Calculated properties

Zr2NiCu [P2_1/m] | vdW-DF3-opt2 | density of states within about 0.2 eV of the Fermi level: 0.864 states/eV per atom
Ba3MgTaNbO9 [P3m1], neutral Ba vacancy (site 2 of 3), relative to the pure elements, supercell of 30 atoms | r²SCAN+D3(BJ) (remark: doubtful: the cell isn't fully relaxed) | formation energy: 10.20 eV
TaNbO5 [Cc], neutral H in an interstitial position, 28 atoms per supercell | MVS | net spin moment of the cell: 1 μB | largest spin moment on one atom: 0.625 μB
Sc2Mn2Ga2C (100) surface [C2/m], 8.7 Å thick film | r²SCAN+rVV10 | magnetic moment: 0.83 μB/atom
monoclinic Pt3Si (010) surface, 3.9 Å thick film | r²SCAN+SOC | density of states within about 0.2 eV of the Fermi level: 0.622 states/eV per atom
Ni5GeSi [P4/mmm], Ge-site Ga, 1 out of 4 | LDA | density of states within about 0.4 eV of the Fermi level: 0.633 states/eV per atom
4Hb-tantalum disulfide, nanosheet, 2L | r²SCAN+D3(BJ) | density of states within about 0.2 eV of the Fermi level: 0.593 states/eV per atom
Sr2RhZn [R3m], neutral Zn vacancy, relative to the pure elements, supercell of 28 atoms | r²SCAN+SOC | formation energy: 1.49 eV
Pb4SnSe5 [C2/m] | PBEsol | lowest optical phonon at the zone centre (negative if imaginary): 41.59 cm⁻¹
Ba2NbO4 (001) surface [I4/mmm], 6.6 Å thick film | optPBE-vdW | density of states within about 0.2 eV of the Fermi level: 0.504 states/eV per atom
Sn3Si2 [Imma], neutral Sn-on-Si antisite (site 1 of 2), 30 atoms per supercell | HSE06 | density of states within about 0.4 eV of the Fermi level: 0.038 states/eV per atom
CaMg4Pd2 [P4_2/mnm], Mg-site Al, 1 out of 16 | optB88-vdW (remark: doubtful: it includes the strain energy of another functional's geometry) | substitution energy: -0.43 eV
Nb3S4 [P-3m1], nanosheet, 1L | HSE06+D3(BJ) (remark: doubtful: it includes the strain energy of another functional's geometry) | formation energy: -1.31 eV/atom
Zr2ZnAl, (100) film, about 11 Å thick ({110} on the underlying tetragonal axes), with Tl for the outermost Al | HSE06 | work function: 3.97 eV
CsNaPH (11-20) surface [P3m1], 5.1 Å thick film | r²SCAN | electron affinity: 1.23 eV
Mg2GaIn3O8 [R3m] | BEEF-vdW | hole mass (harmonic mean over directions): 1.440 m_e | median energy of the optical transitions: 8.437 eV
Y2Hf2Ir3 (10-11) surface [R-3m], 3.9 Å thick film | HISS (remark: doubtful: it includes the strain energy of another functional's geometry) | surface energy: 1.98 J/m2
KTiF2Cl2 [P4/mmm], K-site Sr, 1 out of 4 | vdW-DF-C09 | density of states within about 0.4 eV of the Fermi level: 0.386 states/eV per atom | spin polarisation near the Fermi level: 98.98 % | net spin moment of the cell: 4.998 μB | largest spin moment on one atom: 1.132 μB
WSTe [Cm], neutral S vacancy (site 3 of 4), 24-atom cell, from the pure elements | optB88-vdW | formation energy: 3.62 eV
Co5NiIn2 [I4/mmm] | PBEsol | density: 9.640 g/cm³ | mean distance to the nearest neighbour: 2.589 Å | lattice constant a: 5.177 Å | lattice constant c: 7.494 Å | mean distance from Ni to its 12 nearest neighbours: 2.609 Å | mean distance from Co to its 12 nearest neighbours: 2.609 Å
MgV6P4 [P-6m2], Se substituting for P (6-fold site), 1 in 12 | r²SCAN | lattice constant a: 7.281 Å | lattice constant c: 3.279 Å | mean distance from the doped site to its 6 nearest neighbours: 2.510 Å | change in volume per atom: 0.822 %
Zr5Te6 [P-3m1], Zr-site Y (site 1 of 4), 1 out of 15 | r²SCAN+SOC | density of states within about 0.4 eV of the Fermi level: 0.604 states/eV per atom
Ba2Ca2SbBiS [I4mm] | PBEsol | shear modulus (Hill average): 23.91 GPa | Young's modulus (Hill average): 58.94 GPa | elastic constant C11: 88.23 GPa | elastic constant C12: 13.78 GPa | elastic constant C13: 11.96 GPa
Hf2TiN2 (001) surface [C2/m], 22.5 Å thick film | MS1 | work function: 3.06 eV
α-spodumene (LiAlSi2O6) | rigid-ion Morse (force field) | volume: 9.8 Å³/atom [observed: volume = 9.72 Å³/atom (diffraction)]
Ga4S3Te3 [Cm], nanosheet, 1L | r²SCAN+D3(BJ) | cleavage energy: 0.22 J/m2
Ti2TaCu6 [P6/mmm], Cu-site Li, 5.56% Li doping | r²SCAN | density of states within about 0.4 eV of the Fermi level: 0.547 states/eV per atom
D019 WIr3 [P6_3/mmc], Ir-site Ru, 1 out of 18 | PET-OMat-S (machine-learned potential) | substitution energy: 0.05 eV
Zn5Se3Te2 (11-20) surface [R3m], 4.1 Å thick film | r²SCAN | surface energy: 0.27 J/m2
In5GaP2Sb4 [Cm], neutral In vacancy (site 1 of 5), 24-atom cell, from the pure elements | PBEsol (remark: doubtful: it relaxed to a cell whose proportions differ from the given one's by over 8%) | formation energy: 2.17 eV
chromium selenide bromide [P3m1], nanosheet, 2L | LDA | largest spin moment on one atom: 2.856 μB | magnetocrystalline anisotropy (positive for an easy axis): -0.002 meV/atom | magnetocrystalline anisotropy per area of the film (positive for an easy axis): -0.019 mJ/m² | orbital moment of the most magnetic element: 0.009 μB
Ta2NbRu [Fm-3m] | SevenNet-0 (machine-learned potential) | formation energy: -0.23 eV/atom